DFT results

* interstitial N at the coincidence interface of B20 CoSi(001) with Ru(0001), one solute atom per 0.96 nm², matched at 5:15 surface cells, rotated by 11.6°, Ru strained by 2.5% and -1.4%: RPBE (remark: the same calculation in r2SCAN missed its lab check; an idealized interface, with no sites tried inside the Ru; the interface was relaxed in a higher electronic state; the host has moments that may be an artifact; the conductor would break within itself first) Rice-Wang change in the work of separation per solute atom (negative if embrittling) (solute on the Ru fracture surface) -1.99 eV
* CCHCHCHCCH2CH2CHO* dissociation to CCHCHCHCCH2CH2CO* + H* at the (111) surface of rhodium: rev-vdW-DF2 C-H distance in the transition state (breaking bond) 1.50 Å, magnitude of the transition state's imaginary frequency (rigid slab) 605 cm-1, net Bader charge on the adsorbate in the transition state -0.85 e, zero-point correction to the forward barrier -0.14 eV
* m-hafnium(IV) oxide, Bi incorporated on the Hf sublattice (Bi_Hf), minimum-energy configuration at every charge state: HSE06 (remark: not checked against measurements) relaxation volume (charge -1, Fermi level at the valence band top) 12.1 Å³, relaxation volume (charge -1, Fermi level at the conduction band bottom) 12.0 Å³, slope of the formation energy with tensile biaxial strain in the (001) plane (charge -1, Fermi level at the valence band top) -228 meV/%, slope of the formation energy with tensile strain under uniaxial stress along [100] (charge -1, Fermi level at the valence band top) -106 meV/%
* cubic PtSrGe (P213, No. 198): r²SCAN lattice constant a 6.627 Å; vs measured: a = 6.602 Å
* perovskite cell of 8 CaTiO3 units with co-substitution of 1 Ca by La and 1 O by N, most favorable arrangement found, cell and ions relaxed, space group P1, pseudo-cubic axes with a ≤ b ≤ c, monodomain fixed-strain response at 0 K: PBEsol (remark: the same calculation in r2SCAN+rVV10 missed its lab check; functionals disagree on how polar it is; the cell is polar, so this may be a frozen ferroelectric's response; r2SCAN+rVV10 overestimates undoped CaTiO3's permittivity) lowest principal static permittivity 167, middle principal static permittivity 199, highest principal static permittivity 246
* monoclinic InGaZnO4 (indium gallium zinc oxide) (P2/m, No. 10), Rh incorporated on the Ga sublattice (Rh_Ga), ordered cation arrangement, net magnetization 0 μB (q = +2), 1 μB (q = +1): r²SCAN (remark: a lower electronic state was found; one charge would lose its carrier to a band; such energies were too low in their lab check) vertical emission energy if radiative (electron capture at charge +2) 0.89 eV, vertical photoionization energy (hole release from charge +2) 0.90 eV
* zinc blende gallium monoarsenide (F-43m, No. 216), Ge incorporated on the As sublattice (Ge_As), at the chemical-potential limit giving the lowest formation energy, Δμ(Ge) = 0 eV, Δμ(As) = -0.9 eV (elemental references): r2SCAN with HSE06 band edges (remark: not checked against measurements) formation energy with Fermi level at valence band top (charge 0) 0.70 eV, formation energy with Fermi level at valence band top (charge -1) 0.82 eV, formation energy with Fermi level in mid gap 0.14 eV
* diamond-cubic Ge (Fd-3m), interstitial Cu, charge +1, no free-carrier scattering, 1e20 defects/cm³: r2SCAN + T-matrix and Boltzmann transport (remark: this method missed its lab check on dopants that give free carriers; rough, as an atom is too loosely held to be harmonic) lattice thermal conductivity at 200 K 63.0 W/(m K), lattice thermal conductivity at 400 K 33.8 W/(m K), lattice thermal conductivity at 600 K 23.1 W/(m K)
* epsilon-HfH2 (I4/mmm), r2SCAN structure: r2SCAN with spin–orbit coupling + Boltzmann transport with a constant mean free path (remark: not checked against measurements) transverse orbital magnetoresistance Δρ/ρ (averaged over three axes, with field times mean free path at 100 T nm) 1.4 %, transverse orbital magnetoresistance Δρ/ρ (averaged over three axes, with field times mean free path at 1000 T nm) 79 %, longitudinal orbital magnetoresistance Δρ/ρ (averaged over three axes, with field times mean free path at 100 T nm) 0.59 %, longitudinal orbital magnetoresistance Δρ/ρ (averaged over three axes, with field times mean free path at 1000 T nm) 22 %
* the aqueous cleavage of the Si-O bond of Si(OH)-O at a bridgehead of the cage Si(OSiH2O)3SiH (a cluster model of SiO2) by OH⁻, 3 further explicit waters, etchant at 1 mol/L, associative path: LC-ωPBE-D3(BJ)/SMD//B3LYP-D4 (remark: this method missed its lab check) Gibbs energy of the reactant complex relative to the separated reactants (25 °C) -11.8 kJ/mol, Gibbs energy of the first transition state relative to the separated reactants (Si-O forms and 2 H transfers, 25 °C) 51.4 kJ/mol, Gibbs energy of the intermediate relative to the separated reactants (adduct, 25 °C) 7.7 kJ/mol, Gibbs energy of the second transition state relative to the separated reactants (Si-O breaks, 25 °C) 26.5 kJ/mol, Gibbs energy of the product complex relative to the separated reactants (25 °C) -17.1 kJ/mol
* atomic F adsorbed on AlN(0001), with three F for every four top Al atoms, coverage of 1.00 nm⁻²: ωB97M-V//r2SCAN+rVV10 (remark: not checked against measurements; the slab has an unscreened polarization field; a bond of the surface opens) adsorption energy (negative if bound) -2.75 eV, adsorption energy (against half a free F2 molecule) -1.94 eV
* gas-phase dissociative ionization e⁻ + CNMe → CH2NC + H⁺ + 2 e⁻, parent molecule: methyl isocyanide: ωB97M-V//ωB97X-D3(BJ) thermochemical threshold energy at 0 K 17.49 eV
* free pair of neutral yttrium and thallium atoms, lowest-energy electronic solution found, head-on encounter, energy as ECM: scalar-relativistic CCSD(T) (remark: not checked against measurements) distance of closest approach (at 300 eV) 0.983 Å, distance of closest approach (at 1000 eV) 0.733 Å, distance of closest approach (at 3000 eV) 0.532 Å
* TiO2:Ga (rutile, 2 Ga_Ti + 1 V_O in 8 f.u.), single-domain epitaxial (110) film at 0 K, biaxial strain of -2%, fixed cell, most stable of the arrangements tested, Cm phase, ideal rutile frame with a ≤ b: LDA (remark: the same calculation in r2SCAN+rVV10 missed its lab check; for one orientation of the dopants; the cell is polar, so this may be a frozen ferroelectric's response; undoped rutile TiO2 comes out much too soft) permittivity between fields of ±1 MV/cm (normal to the film) 109, polarization induced by 1 MV/cm (normal to the film, in the stiffer sense) 9.10 μC/cm², energy density stored at 1 MV/cm (normal to the film, in the stiffer sense) 4.01 J/cm³
* a Si dangling bond (backed by three O) with added H near the interface of nitrided SiO2 on Si(001), 5.9 Å into the amorphous SiO2 from interface 1: HSE06 (remark: one site in one model; a lower structure may be missing; this method missed its lab check) binding energy (positive if bound) relative to a free H atom (charge 0 before and after) 4.10 eV, binding energy (positive if bound) relative to a free H atom (Fermi level at the VBM of Si) 3.92 eV, binding energy (positive if bound) relative to a free H atom (Fermi level at mid-gap of Si) 4.10 eV, binding energy (positive if bound) relative to a free H atom (Fermi level at the CBM of Si) 4.10 eV
* the gas-phase reaction SiCl(CH3)3 + Si(O)(OSiH3)2 → Si(CH3)3(OSiCl(OSiH3)2), second reactant: a molecular model of a silanone, which is an Si=O; surface modeled: silica: ωB97M-V//ωB97X-D3(BJ) (remark: not checked against measurements) reaction enthalpy at 298 K -305.7 kJ/mol, Gibbs energy of reaction at 100 °C and 1 bar -241.5 kJ/mol, Gibbs energy of reaction at 200 °C and 1 bar -223.2 kJ/mol, Gibbs energy of reaction at 300 °C and 1 bar -204.8 kJ/mol, Gibbs energy of reaction at 400 °C and 1 bar -186.5 kJ/mol
* Si3Ge:In (P-4m2, 12.5% of Ge sites, [In] = 1.5×10²¹ cm⁻³), ordered alloy, neutral dopants in a periodic supercell, undoped r2SCAN lattice parameters, without SOC: HSE06 on r2SCAN geometries (remark: not checked against measurements; the mass is rough, as the band is strongly mixed) band velocity relative to the undoped band's (corrected for the array's band folding, at the Fermi surface) 1
* zinc-blende AlAs (F-43m), Mn on Al's site: r²SCAN distance from the Mn atom to its nearest neighbour, As (charge 0) 2.48 Å, displacement of the Mn atom from the lattice site (charge 0) 0.03 Å, distance from the Mn atom to its nearest neighbour, As (charge -1) 2.50 Å, displacement of the Mn atom from the lattice site (charge -1) 0.03 Å
* gaseous PH(SiH3), name: hydrido(silyl)phosphorus: binary-encounter-Bethe (BEB) theory on Hartree-Fock orbitals with an ωB97M-V threshold (remark: not checked against measurements) peak total electron-impact ionization cross section 8.81 Å², electron energy at the peak of the ionization cross section 57 eV
* cyclo-CH2CH2CH2CH2CH2 adsorption structure on Mo(321): detailed balance with unit sticking on r2SCAN+rVV10//rev-vdW-DF2 (remark: the same calculation in rev-vdW-DF2 missed its lab check on binding energies) log10 of the desorption rate constant in s⁻¹ (200 °C) 8.2, log10 of the desorption rate constant in s⁻¹ (300 °C) 9.7, log10 of the desorption rate constant in s⁻¹ (400 °C) 10.7
* OSiO* → SiO* + O* on the Al-terminated Al3Ta(110) surface: r2SCAN+rVV10//rev-vdW-DF2 (remark: the same calculation in rev-vdW-DF2 missed its lab check; the surface itself rearranges; only an estimate, as no saddle converged; the top lies below the separated reactants or products) activation barrier from the adsorbed reactant 0.73 eV
* gaseous FeCp, name: (cyclopentadienyl)iron: ωB97M-V//ωB97X-D3(BJ) (remark: a ground state's spin is unsure) change in the cation's energy on relaxing from the neutral's geometry -0.16 eV, change in the anion's energy on relaxing from the neutral's geometry -0.06 eV
* the gas-phase dissociative ionization e⁻ + TaF5(NHMe2) → TaF4(NHMe2) + F⁺ + 2 e⁻: PBE0-D3(BJ)//ωB97X-D3(BJ) (remark: not checked against measurements) thermochemical threshold energy at 0 K 23.59 eV
* the aqueous oxidation of the Si-H bond of Si(OH)2F-H by HO2⁻, 3 further explicit waters, etchant at 1 mol/L, multistep oxidation: r2SCAN-D4/SMD//B3LYP-D4 (remark: this method missed its lab check) Gibbs energy of the reactant complex relative to the separated reactants (25 °C) -29.9 kJ/mol, Gibbs energy of the first transition state relative to the separated reactants (Si-O forms, 25 °C) 1.9 kJ/mol, Gibbs energy of the intermediate relative to the separated reactants (adduct, 25 °C) -28.3 kJ/mol, Gibbs energy of the second transition state relative to the separated reactants (H-O forms, Si-H breaks and O-O breaks, 25 °C) -5.0 kJ/mol, Gibbs energy of the product complex relative to the separated reactants (25 °C) -467.7 kJ/mol